Computed values

With DFT (r2SCAN), we obtain for rock salt LuS [Fm-3m] a lattice constant a of 5.361 Å. In the lab, it shows a = 5.356 Å (diffraction).
With DFT (r2SCAN), we obtain for layered hexagonal phase of AlN with a gadolinium cation fraction of 16.7%, constrained to stay flat (clamped to the wurtzite phase's (0001) plane at +3% biaxial strain, one quasi-random Al40Gd8N48 cell) (remark: not checked against measurements) a lattice constant a of 3.329 Å and a lattice constant c of 4.573 Å.
With r2SCAN+rVV10, we obtain for wurtzite-structure GaN with 16.7% of its cation sites occupied by B (stress-free, one quasi-random Ga40B8N48 cell) (remark: not checked against measurements) a lattice constant a of 3.070 Å and a lattice constant c of 5.040 Å.
With DFT (LDA), we obtain for Ba₂HfO₄ (Ruddlesden-Popper) (stress-free, space group I4/mmm, the ideal Ruddlesden-Popper cell's axes a ≤ b) (remark: this method missed its lab check) a lattice constant a of 4.115 Å, a lattice constant b of 4.115 Å, a lattice constant c of 13.222 Å and a volume per formula unit of 111.95 Å³.
With DFT-PBEsol, we obtain for TiO₂ with a rutile-type crystal structure ((001) film strained 50% of the way to the lattice of RhO2, space group P42/mnm, the ideal rutile cell's axes a ≤ b) (remark: not checked against measurements) a lattice constant a of 4.530 Å, a lattice constant b of 4.530 Å, a lattice constant c of 2.966 Å and a volume per formula unit of 30.44 Å³.
Calculations on layered hexagonal phase of AlN with a gadolinium cation fraction of 33.3%, constrained to stay flat (stress-free, one quasi-random Al32Gd16N48 cell) with r2SCAN+rVV10 (remark: not checked against measurements) yield a lattice constant a of 3.528 Å and a lattice constant c of 4.664 Å.
With DFT-PBEsol, we obtain for TiO₂ with a rutile-type crystal structure ((001) film clamped to the lattice of RuO2, space group P42/mnm, the ideal rutile cell's axes a ≤ b) (remark: not checked against measurements) a lattice constant a of 4.466 Å, a lattice constant b of 4.466 Å, a lattice constant c of 2.998 Å and a volume per formula unit of 29.90 Å³.
With DFT-PBEsol, we obtain for polar orthorhombic (Pca21) Hf₀.₅Zr₀.₅O₂ with Ti on 12.5% of the cation sites ((001) film at +2% biaxial strain, one quasi-random Hf14Zr14Ti4O64 cell) (remark: not checked against measurements) a lattice constant a of 5.330 Å, a lattice constant b of 5.092 Å and a lattice constant c of 4.984 Å.
With DFT-PBEsol, we obtain for cubic rocksalt (B1) AlN with 25% scandium substitution on the cation sublattice (stress-free, one quasi-random Al36Sc12N48 cell) a lattice constant a of 4.171 Å.
With DFT-PBEsol, we obtain for zinc blende Ga₀.₇₅Sc₀.₂₅N doped with 12.5% Y on the cation sites (stress-free, one quasi-random Ga30Sc12Y6N48 cell) (remark: not checked against measurements) a lattice constant a of 4.674 Å.
With DFT-PBEsol, we obtain for Mg/La co-doped SrHfO₃ perovskite (1 Mg replacing Hf and 2 La replacing Sr per 8 f.u.) (lowest arrangement found, stress-free, space group P1, pseudocubic axes a ≤ b ≤ c) (remark: not checked against measurements) a lattice constant a of 4.055 Å, a lattice constant b of 4.061 Å, a lattice constant c of 4.061 Å, a volume per formula unit of 66.87 Å³, a mean bond angle at the anions that join octahedra of 154.3 degrees and a largest deviation of a cell angle from 90° of 0.7 degrees.
Calculations on TiNiAs [Pnma] (axes b < a < c) with DFT (r2SCAN) yield a lattice constant a of 6.213 Å, a lattice constant b of 3.700 Å and a lattice constant c of 7.103 Å.
Calculations on rutile TiO2 with 1 Ba for Ti and 2 Ta for Ti in 8 formula units (lowest arrangement found, stress-free, space group Cm, the ideal rutile cell's axes a ≤ b) with DFT (LDA) (remark: not checked against measurements; the rutile cell is probably only metastable; the rutile cell is partly reconstructed) yield a lattice constant a of 5.175 Å, a lattice constant b of 5.175 Å, a lattice constant c of 3.053 Å, a volume per formula unit of 39.57 Å³ and a largest deviation of a cell angle from 90° of 14.2 degrees.
With hybrid DFT (HSE06), we obtain for polar orthorhombic (Pca21) ZrO2 with Ta on 12.5% of the cation sites and N on 6.25% of the anion sites (stress-free, one quasi-random Zr28Ta4O60N4 cell) (remark: not checked against measurements) a lattice constant a of 5.256 Å, a lattice constant b of 5.035 Å and a lattice constant c of 5.071 Å.
With DFT (r2SCAN), we obtain for wurtzite-structure AlN with 33.3% of its cation sites occupied by Y ((0001) film at +1% biaxial strain, one quasi-random Al32Y16N48 cell) (remark: not checked against measurements) a lattice constant a of 3.384 Å and a lattice constant c of 5.127 Å.
With r2SCAN+rVV10, we obtain for wurtzite-structure Al₀.₇₅Sc₀.₂₅N with 16.7% of its cation sites occupied by Y ((0001) film at +2% biaxial strain, one quasi-random Al28Sc12Y8N48 cell) (remark: not checked against measurements) a lattice constant a of 3.419 Å and a lattice constant c of 4.921 Å.
With RPBE, we obtain for α-Ti (remark: the lattice has imaginary phonons at 295 K in one or more functionals) a lattice constant a of 2.967 Å and a lattice constant c of 4.697 Å. Experimentally, it has a = 2.95, c = 4.7 Å (hcp (A3)).
With DFT-PBEsol, we obtain for AlN (wurtzite), Hf content 6.25% of cation sites, compensating cation vacancies 2.08% of cation sites ((0001) film at -1% biaxial strain, one quasi-random Al44Hf3N48 cell) (remark: not checked against measurements) a lattice constant a of 3.116 Å and a lattice constant c of 5.037 Å.
Calculations on LaRe₂Si₂ [Imma] (axes a < b < c) with DFT (r2SCAN) yield a lattice constant a of 4.154 Å, a lattice constant b of 4.248 Å and a lattice constant c of 21.010 Å. As measured, it has a = 4.116, b = 4.206, c = 20.89 Å (diffraction, on the paper's own axes).
With DFT-PBEsol, we obtain for zinc blende AlN doped with 50% Sc on the cation sites (stress-free, one quasi-random Al24Sc24N48 cell) a lattice constant a of 4.610 Å.
With DFT-PBEsol, we obtain for Ga-doped, O-deficient anatase TiO₂ (4 Ga_Ti + 2 V_O in 8 f.u.) (lowest arrangement found, stress-free, space group P1, the ideal anatase cell's axes a ≤ b) (remark: not checked against measurements; the anatase cell is probably only metastable; the anatase cell is partly reconstructed) a lattice constant a of 3.383 Å, a lattice constant b of 3.756 Å, a lattice constant c of 10.047 Å, a volume per formula unit of 31.90 Å³ and a largest deviation of a cell angle from 90° of 1.6 degrees.
With DFT (r2SCAN), we obtain for AlB2-type HfB₂ a lattice constant a of 3.136 Å and a lattice constant c of 3.480 Å. In the lab, it shows a = 3.141 Å (hexagonal).
Calculations on TiO₂ with a rutile-type crystal structure ((001) film strained 25% of the way to the lattice of MoO2, space group I212121, the ideal rutile cell's axes a ≤ b) with DFT (LDA) (remark: not checked against measurements; its symmetry isn't settled) yield a lattice constant a of 4.617 Å, a lattice constant b of 4.617 Å, a lattice constant c of 2.894 Å and a volume per formula unit of 30.85 Å³.
Calculations on perovskite SrTiO3 with 1 In for Ti and 1 Nb for Ti in 4 formula units (lowest arrangement found, stress-free, space group P1, pseudocubic axes a ≤ b ≤ c) with DFT (LDA) (remark: not checked against measurements) yield a lattice constant a of 3.914 Å, a lattice constant b of 3.927 Å, a lattice constant c of 3.960 Å, a volume per formula unit of 60.87 Å³, a mean bond angle at the anions that join octahedra of 163.8 degrees and a largest deviation of a cell angle from 90° of 0.3 degrees.